## NiRuGe4 (space group R-3m), [11-20] axis strained uniaxially by +2%
DFT (PBEsol) results
volume per atom: 16 A^3/atom

## GaLaSrO4 (space group I4mm), -1.5% (100) biaxial strain
DFT (PBE) results
volume per atom: 14 A^3/atom

## glaserite-type Cr2NaK3O8
SevenNet-0 (machine-learned potential) results
volume per atom: 17 A^3/atom
observed: volume 15.97 Å³/atom (diffraction)

## Au
PET-OMAD-S (machine-learned potential) results
volume per atom: 17 A^3/atom
observed: volume 16.96 Å³/atom (diffraction)

## SnSiO4 (space group Cmmm)
DFT (PBE) results
volume per atom: 10 A^3/atom

## Al2InN3 (space group P3m1)
LAK results
volume per atom: 12 A^3/atom

## TiO2(B) (space group C2/m), [010] axis strained uniaxially by -1.5%
PET-MAD-S 1.6 (machine-learned potential) results
volume per atom: 12 A^3/atom
observed: unstrained TiO2 (P42/mnm): volume 10.38 Å³/atom (diffraction)

## Ta5C2N3 (space group R-3m)
DFT (r2SCAN) results
volume per atom: 11 A^3/atom

## V2Nb2MoC5 (space group R-3m)
r2SCAN+rVV10 results
volume per atom: 10 A^3/atom

## Ta2WMo2 (space group I4mm), -1.5% biaxial strain in the (001) plane
DFT (PBE) results
volume per atom: 16 A^3/atom

## ZrHfNi4Si4 (space group Cmmm), [010] axis strained uniaxially by -1%
DFT (PBEsol) results
volume per atom: 13 A^3/atom

## Ti2CN (space group R-3m), +1% biaxial strain in the (0001) plane
PET-OMAD-S (machine-learned potential) results
volume per atom: 10 A^3/atom

## GeSiO4 (space group F-43m), 1.5 GPa
DFT (PBEsol) results
volume per atom: 19 A^3/atom

## Zr2Hf3CN4 (space group R3m), -1% (10-10) biaxial strain
MACE-MPA-0 (machine-learned potential) results
volume per atom: 12 A^3/atom

## Ta2O5 (space group Pmmn), [010] axis strained uniaxially by -0.75%
DFT (r2SCAN) results
volume per atom: 14 A^3/atom
observed: unstrained Ta2O5 (Pmmm): volume 12.73 Å³/atom (diffraction)

## ZrPCl (space group P3m1), +0.8% (0001) biaxial strain
PET-OMat-S+D3(BJ) (machine-learned potential) results
volume per atom: 23 A^3/atom

## WTeMo2O12 (space group P4), -2.25% (100) biaxial strain
DFT (PBEsol) results
volume per atom: 13 A^3/atom

## K2PtCl6-type TiK2Cl6
DFT (LDA) results
volume per atom: 23 A^3/atom
observed: volume 26.08 Å³/atom (diffraction)

## Zr2GeO6 (space group I4/mmm)
DFT (PBEsol) results
volume per atom: 10 A^3/atom

## δ′-NbN (space group P63/mmc), +0.8% uniaxial strain along [1-100]
MACE-MPA-0 (machine-learned potential) results
volume per atom: 11 A^3/atom
observed: unstrained NbN (P63/mmc): volume 10.55 Å³/atom (diffraction)

## high quartz (SiO2), -2% (0001) biaxial strain
DFT (PBEsol) results
volume per atom: 14 A^3/atom
observed: unstrained SiO2 (P6222): volume 13.23 Å³/atom (diffraction)

## Ni7Co2Mn3 (space group P2/m), -0.8% (001) biaxial strain
MACE-MPA-0 (machine-learned potential) results
volume per atom: 11 A^3/atom

## NbW2Mo3 (space group C2/m), -1.6% biaxial strain in the (001) plane
PET-MAD-S 1.6 (machine-learned potential) results
volume per atom: 16 A^3/atom

## Zn4MgS4Se (space group R3m), [0001] axis strained uniaxially by +3%
MACE-MPA-0 (machine-learned potential) results
volume per atom: 22 A^3/atom